First-principles data

According to BEEF-vdW, LuBiO₃(11-20) in R3c (5.9 Å film) has a calculated smallest valence-to-conduction band gap at the same k-point of 3.228 eV.
According to HSE06, Cd₂ZnSe₃(010) in Imm2 (18.9 Å film) has a calculated smallest valence-to-conduction band gap at the same k-point of 1.954 eV. In the lab, bulk Cd2ZnSe3 (alloy, P63mc) shows a band gap of 1.99 eV (295 K, photoluminescence).
At the PBEsol level, Sr2Sn in Pnma (remark: doubtful: the gap is so narrow that the bands may be crossed or inverted) shows a calculated smallest valence-to-conduction band gap at the same k-point of 0.084 eV.
According to HSE06, rubidium hexafluorobismuthate in R-3 has a calculated smallest valence-to-conduction band gap at the same k-point of 5.424 eV.
At the N12-SX level, a 2D slab of HfTiSnS₆ in R3 (2 layers) (remark: doubtful: the cells may differ in a second way, such as a distortion that only some of them made, so their differences needn't come from the stated change) shows a calculated smallest valence-to-conduction band gap at the same k-point of 1.834 eV.
According to HSE12, a (111)-oriented film of Fr₂PtI₆ (about 13 Å thick (on the ordered crystal's own axes), with Rb for the outermost Fr) has a calculated smallest valence-to-conduction band gap at the same k-point of 1.849 eV.
According to HISS, a 2D slab of boron monoselenide in Fmm2 (1 layer) has a calculated smallest valence-to-conduction band gap at the same k-point of 4.791 eV and a hole eff. mass (directional harmonic avg.) of 0.207 m_e.
At the N12-SX level, ordered In₀.₅Al₀.₅As₀.₅Sb₀.₅(110) in Pmn2₁ (11.2 Å film) shows a calculated smallest valence-to-conduction band gap at the same k-point of 1.691 eV.
According to HSE12, HgSnS(11-20) in P3m1 (3.9 Å film) has a calculated smallest valence-to-conduction band gap at the same k-point of 2.103 eV.
According to HSE06+D3, CdAt₂ in R-3m has a calculated smallest valence-to-conduction band gap at the same k-point of 2.241 eV and a hole eff. mass (directional harmonic avg.) of 0.634 m_e.
According to HSE06, TlSe-type thallium monosulfide(100) (7.7 Å film) has a calculated smallest valence-to-conduction band gap at the same k-point of 2.131 eV. Measurements on TlS (TlS II, α-NaFeO2 type, R-3m) find an optical gap of 1.0 eV (298 K, metastable high-pressure phase, measured at ambient pressure; approximate, ±0.1 eV, optical absorption).
At the PBEsol level, ZnSnBi₂(110) in I-42d (4.6 Å film) shows a calculated smallest valence-to-conduction band gap at the same k-point of 0.621 eV.